First-principles data

We ran r2SCAN+rVV10 on HgO2Sr [#166] and found that its atomic volume is 20 Å³/atom. When HgO2Sr (P3221) is measured, the volume is 20.14 Å³/atom (diffraction).
We ran r²SCAN on Mg7TaN2 [P-6m2] and found that its atomic volume is 17 Å³/atom.
We ran a learned potential, at 300 K with vibrations, on a structure that the potential relaxed and DFT didn't on Ag2GdMg [#225] and found that its vibrationally corrected equilibrium volume at room temperature (machine learning interatomic potential) is 21.51 Å³/atom.
We ran r2SCAN+rVV10 on Mg3Fe2O4(OH)4 [P-3m1] and found that its highest magnetic moment on any atom is 3.50 Bohr magnetons, its μ_0M_s is 0.00 T and its ferromagnetic stabilization energy relative to the lowest competing magnetic order is -274 meV per magnetic atom.
We ran r²SCAN on Zr3Ni2PtGa3 [P-62m] and found that its atomic volume is 16 Å³/atom.
When Li4GeO4 (lithium orthogermanate) [#215] is calculated with HSE06, the theoretical band gap Eg is 6.1 eV.
When Be2Ta2Ti [#127] (spin-restricted) is calculated with r²SCAN, the theoretical band gap Eg is 0.0 eV.
We ran PBE on Hf2MgRh4Ta4 [#166] and found that its theoretical band gap Eg is 0.0 eV.
When Au5Ir3Tm8 [#221] is calculated with r²SCAN, the D_calc is 14.65 g/cm3, the energy above the lowest-energy combination of other phases is 29 meV per atom and the total density of states (TDOS) at EF is 0.52 per eV per atom.
We ran PBEsol against the same mixture on OS2SnTh [#129] (compare: mixture) and found that its PBEsol decomposition energy ΔE_decomp (compound minus competing-phase mixture) is 43 meV per atom.
When CaF2-type nickel disilicide (double counting: fixed, kelvin: 600) is calculated with PBEsol+DMFT at 600 K with a fixed double counting, the DMFT magnetic-ion character of the band-edge states (lesser of the two edge values, 0 if there is no gap or a broad band defines it) is 0.0 %.
We ran PBE on AsCoTa [#62] and found that its theoretical band gap Eg is 0.0 eV.
When SrNbS2 [R-3m] is calculated with r²SCAN, the D_calc is 4.59 g/cm3 and the atomization energy per atom is 5.01 eV atom⁻¹.
When Cl7NP2 [#148] is calculated with r2SCAN+D4, the theoretical band gap Eg is 2.6 eV.
We ran r2SCAN+D4 on Br6CdTh [#146] and found that its atomic volume is 35 Å³/atom.
We ran r2SCAN+rVV10 on NdSn4Sb5 [R-3m] and found that its D_calc is 6.89 g/cm3, its energy above the lowest-energy combination of other phases is 80 meV per atom and its total density of states (TDOS) at EF is 0.25 per eV per atom.